Simulation summary

Compound	Symmetry	System	Functional	Remark	Result	observed
B2 CuPd	Pm-3m	-	PET-OMat-S (machine-learned potential)	-	volume 14 Å³/atom	volume = 13.34 Å³/atom (diffraction)
NiSbTe4	P2/m	-	PBE+D3(BJ)	-	density of states within about 0.2 eV of the Fermi level 0.595 states/eV per atom	-
orthorhombic MgO3Zn2	Cmc21	-	PBEsol	-	lattice constant a 9.739 Å; lattice constant b 5.623 Å; lattice constant c 5.196 Å; density 4.740 g/cm³; mean distance to the nearest neighbour 1.970 Å	-
hexagonal AlSn	P63/mmc	-	PET-MAD-S 1.6 (machine-learned potential)	without LO-TO splitting	top optical phonon 325 cm-1	-
tetragonal LaMg7	P4/mmm	-	PBEsol	-	lowest optical phonon at the zone centre (negative if imaginary) 71.90 cm⁻¹	-
hexagonal close-packed Re	-	+2% biaxial strain parallel to (11-20)	LDA	-	density of states within about 0.2 eV of the Fermi level 0.830 states/eV per atom	-
Sb2MnFeO6	R3	+1% uniaxial strain along [0001]	PBEsol	-	net moment 0.1 μB/atom	-
orthorhombic TaW	Cmmm	-	PW91	-	energy of formation -0.1 eV/atom	-
orthorhombic GeNbSiTi	Pmmm	-	WC	-	density of states within about 0.2 eV of the Fermi level 0.612 states/eV per atom; mean Fermi velocity 4.589 10⁵ m/s	-
cubic Ta	Im-3m	-	LDA	-	density of states within about 0.2 eV of the Fermi level 1.312 states/eV per atom; Drude plasma energy (mean over directions) 9.557 eV; resistivity times mean free path, ρλ (mean over directions) 3.920 10⁻¹⁶ Ω m²	plasma energy = 7.2 eV (295 K, Drude fit)
Ta3WC2	P3m1	-	r2SCAN	-	density of states within about 0.4 eV of the Fermi level 0.301 states/eV per atom	-
hexagonal MnSb	P63/mmc	relaxed from Pnma	r2SCAN	-	net moment 1.7 μB/atom	saturation moment per atom = 1.75 μB (0 K)